rhombohedral magnesium telluride MgTe [R3m, #160] by r²SCAN+rVV10 -> volume per atom 28.8 Å^3/atom [lab value: MgTe (P63mc): volume = 33.00 Å³/atom (diffraction)]
trigonal aluminum molybdenum oxide AlMo5O9 [P-3, #147] by r²SCAN+U -> calculated min. direct gap 3.46 eV